DFT results

[GGA-PBEsol] Nb₂PtZr in P4₂/mmc: mean density of states in a window of roughly ±0.2 eV centred on EF = 0.735 states/eV per atom, modulus of rigidity (Hill average) = 89.79 GPa, modulus of elasticity (Hill average) = 233.8 GPa, c11 = 382.4 GPa, c12 = 120.6 GPa, c13 = 103.7 GPa
[HSEsol] ordered NbW₀.₅Mo₀.₅ in P4mm: mean density of states in a window of roughly ±0.2 eV centred on EF = 0.501 states/eV per atom, average band velocity magnitude at EF = 8.312 10⁵ m/s
[rSCAN] AuGaZr in F4̄3m (remark: doubtful): hole effective mass (harmonic mean over directions) = 0.891 m₀
[PBE0-1/3+SOC] Bi₂BrLaO₄ in P4/mmm: computed bandgap = 3.05 eV
[HSE] WC-type molybdenum phosphide, +3% shear, axes [0001] and [112̄0]: mean density of states in a window of roughly ±0.2 eV centred on EF = 0.288 states/eV per atom, average band velocity magnitude at EF = 7.875 10⁵ m/s, strain-induced change in total energy = 7.572 meV per atom, shear stress = 5.742 GPa
[r²SCAN] MoRuTi₂ in Fm3̄m: calculated density = 8.114 g/cm^3, mean NN distance = 2.690 Å, a-axis length = 6.211 Å, mean Ti-site bond distance (CN = 8) = 2.690 Å
[GGA-PBEsol] GaN₂Y in P3m1 (remark: without LO-TO splitting): top zone-centre optical mode = 629 1/cm
[rev-vdW-DF2] palladium dioxide in P6₃mc, biaxially strained by +1.5% in the (0001) plane (remark: doubtful: two programs disagree under rev-vdW-DF2): c-axis lattice thermal conductivity at 300 K = 3.623 W/(m·K)
[HSE] Cd4SSe2Te in P-4m2: wavenumber of the lowest-lying optical phonon at the Brillouin zone centre (negative if imaginary) = 35.26 1/cm
[PBEsol+DMFT] MoN₆Ti₅ in P6̄2m, with the lattice vectors of W₅MoN₆: largest long-lived d-shell local moment in the paramagnetic state = 0.267 μB, instantaneous d-shell moment (maximum over sites) = 1.670 μB, QP mass enhancement = 1.273
[HSE] Ag₂SSnTe₂ in Cmc2₁: computed bandgap = 0.60 eV
[LDA] C₃Si₅ in R3m, uniaxial strain ε = +2% along [0001]: mean density of states in a window of roughly ±0.2 eV centred on EF = 0.177 states/eV per atom
[MACE-MPA-0 (machine-learned potential)] C40 VSi2 in P6222: formation energy per atom = -0.49 eV atom⁻¹; vs observed: formation enthalpy -112.4 kJ/mol (powder, high-temperature calorimetry)
[rev-vdW-DF2] BrPTe in P3m1: mean atomic volume = 26.5 Å3/atom
[HSE] NTiZnZr in P2/m: computed bandgap = 0.00 eV
[GGA-PBEsol] ZrNi6Al in P4/mmm: c33 = 262.3 GPa, c44 = 126.5 GPa, ν (Hill average) = 0.305, longitudinal acoustic velocity (polycrystalline average) = 6.172 km/s, transverse acoustic velocity vT in polycrystalline form = 3.271 km/s, ΘD (elastic) = 478.9 K
[GFN1-xTB (tight binding)] ordered Sn₀.₂₅Si₀.₁₂₅Ge₀.₆₂₅ in Cm, biaxially strained by +2% in the (001) plane (remark: without LO-TO splitting): top zone-centre optical mode = 333 1/cm
[r²SCAN] Al₂As₃GaInSb in Cm: bulk modulus = 71 GPa
[HSE] ZnCd3SSe2Te in Cm: wavenumber of the lowest-lying optical phonon at the Brillouin zone centre (negative if imaginary) = 35.41 1/cm
[r2SCAN+SOC] HfPdSb₃Ta in I2₁2₁2₁: mean atomic volume = 21.2 Å3/atom
[r²SCAN] Al₄GaInN₆ in Cm (remark: without LO-TO splitting): top zone-centre optical mode = 785 1/cm
[GGA-PBEsol] Al₂Cd₂O₅ in Ima2, with the lattice vectors of Ca₂Al₂O₅ (remark: doubtful): average ε∞ = 4.389, directionally averaged long-wavelength refractive index = 2.095
[PET-OMat-S (machine-learned potential)] SiTiW in P4/nmm, with the lattice vectors of TiVSi: wavenumber of the lowest-lying optical phonon at the Brillouin zone centre (negative if imaginary) = 147.1 1/cm
[GGA-PBEsol] FeGe2 in I4/mcm: total magnetic moment per atom = 0.35 μB/atom
[r²SCAN] B₆Cr₃Mo₂W in C2, with the lattice vectors of Ta₃Mo₂WB₆: wavenumber of the lowest-lying optical phonon at the Brillouin zone centre (negative if imaginary) = 139.0 1/cm
[OFR2] SiTiZr in I4/mmm: computed bandgap = 0.00 eV
[r²SCAN] In₂MgSr in Fm3̄m: formation energy per atom = -0.36 eV atom⁻¹
[LDA] HfGeO4 in I41/amd: electron effective mass = 0.47 m₀
[HSE] CuHf₂V₃ in R3̄m (remark: doubtful: it includes the strain energy of another functional's geometry): formation energy per atom = 0.04 eV atom⁻¹
[r2SCAN0] MgSe₂Te₂Zn₃ in P3m1: computed minimum direct energy gap = 2.642 eV
[GGA-PBEsol] MgNa₂Se₄Sn in I4̄, at p = 1 GPa: computed minimum direct energy gap = 1.571 eV
[GGA-PBEsol] Cs₃CuF₆ in P1̄: mean atomic volume = 20.1 Å3/atom